| Compound | Symmetry | Case | Method | Remark | Result | expt. |
|---|---|---|---|---|---|---|
| LiO₃Ta | Cmcm, orthorhombic | - | GGA-PBEsol | - | unit-cell edge length a 6.589 Å; cell length b 7.527 Å; lattice parameter c 5.635 Å; crystal density 5.606 g/cm³; mean distance to the closest neighbouring atom 1.903 Å; shortest nearest-neighbor distance 1.795 Å | LiO3Ta (trigonal, R3c): density 7.45 g/cm³ (single crystal, 298 K) |
| hcp Al | P6₃/mmc, hexagonal | substitutional indium atom (In_{Al}), 3.12% In | r²SCAN | - | unit-cell edge length a 2.840 Å; lattice parameter c 4.688 Å; average distance from the dopant site to its 12 nearest neighbors 2.914 Å; volume change per atom 2.163 % | - |
| SnGe5N8 | Pm | - | GGA-PBEsol | - | unit-cell edge length a 8.105 Å; cell length b 3.138 Å; lattice parameter c 8.202 Å | - |
| Ga₃P₂Sb | P3m1, trigonal | substitutional cadmium impurity at the gallium site (Cd_{Ga}) (site 3 of 6), 16.7% Cd | GGA-PBE | - | unit-cell edge length a 4.044 Å; lattice parameter c 20.72 Å; average distance from the dopant site to its 4 nearest neighbors 2.562 Å; volume change per atom 3.046 % | - |
| Al₅Ta | P6₃22, hexagonal | substitutional mercury impurity at the aluminum site (Hg_{Al}) (site 2 of 3), 10% Hg | GGA-PBE | - | unit-cell edge length a 5.158 Å; lattice parameter c 8.902 Å; average distance from the dopant site to its 12 nearest neighbors 2.940 Å; volume change per atom 4.680 % | - |
| InPPt₅ | P4/mmm, tetragonal | substitutional cadmium impurity at the indium site (Cd_{In}), 1 in 4 | GGA-PBEsol | - | unit-cell edge length a 3.940 Å; lattice parameter c 6.997 Å; average distance from the dopant site to its 12 nearest neighbors 2.843 Å; volume change per atom -0.148 % | - |
| RuIrGaAl | P4mm | - | GGA-PBEsol | - | unit-cell edge length a 2.991 Å; lattice parameter c 5.999 Å; crystal density 12.06 g/cm³; mean distance to the closest neighbouring atom 2.575 Å; shortest nearest-neighbor distance 2.559 Å | - |
| AlAsGa₃P₃ | Cm, monoclinic | - | GGA-PBE | - | unit-cell edge length a 6.810 Å; cell length b 3.934 Å; lattice parameter c 13.05 Å; crystal density 3.896 g/cm³; mean distance to the closest neighbouring atom 2.395 Å; average distance from Ga to its 4 nearest neighbors 2.407 Å | - |
| zinc-blende BeSe | F-43m | Sb substituting for Se, 1 in 27 | GGA-PBEsol | - | unit-cell edge length a 5.153 Å; average distance from the dopant site to its 4 nearest neighbors 2.374 Å; volume change per atom 1.071 % | - |
| Ag₂BaSb₄Zr | P4mm, tetragonal | - | LDA | - | unit-cell edge length a 4.249 Å; lattice parameter c 10.97 Å | - |
| monoclinic HfO₂ | - | substitutional silicon impurity at the hafnium site (Si_{Hf}), 1 in 8 | GGA-PBEsol | - | unit-cell edge length a 5.053 Å; cell length b 5.030 Å; lattice parameter c 5.301 Å; average distance from the dopant site to its 7 nearest neighbors 2.027 Å; volume change per atom -2.682 % | - |
| MgO₅Zn₄ | C2/m, monoclinic | substitutional nickel impurity at the zinc site (Ni_{Zn}) (site 1 of 2), 1 in 12 | GGA-PBEsol | - | unit-cell edge length a 9.949 Å; cell length b 3.007 Å; lattice parameter c 7.353 Å; average distance from the dopant site to its 6 nearest neighbors 2.108 Å; volume change per atom -0.569 % | - |
| MoSeTe | Pm, monoclinic | substitutional antimony impurity at the tellurium site (Sb_{Te}) (site 3 of 4), 25% Sb | r²SCAN+D3(BJ) | doubtful: two programs disagree under rev-vdW-DF2 | unit-cell edge length a 6.119 Å; cell length b 3.327 Å; lattice parameter c 13.59 Å; volume change per atom -1.130 % | - |
| FeCo3B2 | Fmm2 | Mn substituting for Fe, 1 in 6 | GGA-PBE | - | unit-cell edge length a 4.217 Å; cell length b 7.156 Å; lattice parameter c 7.022 Å; average distance from the dopant site to its 15 nearest neighbors 2.481 Å; volume change per atom 0.164 % | - |
| MnNiP | P6̄2m, hexagonal | substitutional selenium impurity at the phosphorus site (Se_{P}) (next to 3 Mn and 6 Ni), 16.7% Se | GGA-PBEsol | - | unit-cell edge length a 5.831 Å; lattice parameter c 3.430 Å; average distance from the dopant site to its 9 nearest neighbors 2.351 Å; volume change per atom 2.495 % | - |
| GeO₄Zr | - | (001) surface slab, about 11 Å thick | GGA-PBE | - | unit-cell edge length a 4.913 Å; cell length b 4.913 Å; mean distance to the closest neighbouring atom 1.857 Å; out-of-plane distance between the outermost atoms 9.825 Å | - |
| GeO₆Te₂ | P2₁/c, monoclinic | substitutional phosphorus impurity at the oxygen site (P_{O}) (site 2 of 3), 1 in 24 | GGA-PBEsol | - | unit-cell edge length a 5.307 Å; cell length b 6.914 Å; lattice parameter c 8.977 Å; average distance from the dopant site to its 2 nearest neighbors 2.387 Å; volume change per atom 3.089 % | - |
| MnP-type IrSi | Pnma, orthorhombic | substitutional aluminum impurity at the silicon site (Al_{Si}), 1 in 16 | GGA-PBE | - | unit-cell edge length a 5.620 Å; cell length b 3.206 Å; lattice parameter c 6.388 Å; average distance from the dopant site to its 8 nearest neighbors 2.599 Å; volume change per atom -0.158 % | - |
| anti-CdI2-type Ag₂F | - | - | r²SCAN | - | unit-cell edge length a 2.995 Å; lattice parameter c 5.725 Å; crystal density 8.762 g/cm³; mean distance to the closest neighbouring atom 2.465 Å; shortest nearest-neighbor distance 2.465 Å | a = 2.977, c = 5.688 Å (diffraction), density 8.6 g/cm³ (hexagonal) |
| AgCo | R3̄m, rhombohedral | substitutional cadmium impurity at the silver site (Cd_{Ag}), 1 in 16 | GGA-PBEsol | - | unit-cell edge length a 2.674 Å; lattice parameter c 13.36 Å; average distance from the dopant site to its 12 nearest neighbors 2.711 Å; volume change per atom 0.435 % | - |
| SeTe₂Zn₃ | Imm2, orthorhombic | - | GGA-PBEsol | - | unit-cell edge length a 4.196 Å; cell length b 12.58 Å; lattice parameter c 5.912 Å; crystal density 5.645 g/cm³; mean distance to the closest neighbouring atom 2.508 Å; shortest nearest-neighbor distance 2.445 Å | - |
| BHfRu | P6̄2m, hexagonal | - | GGA-PBEsol | - | unit-cell edge length a 6.463 Å; lattice parameter c 3.158 Å; crystal density 12.66 g/cm³; mean distance to the closest neighbouring atom 2.386 Å; average distance from Ru to its 12 nearest neighbors 2.633 Å | - |
| CuNiZn₂ | Pmmm, orthorhombic | - | GGA-PBEsol | - | unit-cell edge length a 2.638 Å; cell length b 3.404 Å; lattice parameter c 5.292 Å | - |
| tetragonal C₂Sr | I4/mmm, tetragonal | substitutional yttrium impurity at the strontium site (Y_{Sr}), 1 in 8 | r²SCAN | - | unit-cell edge length a 4.031 Å; lattice parameter c 6.703 Å; average distance from the dopant site to its 10 nearest neighbors 2.749 Å; volume change per atom -4.842 % | - |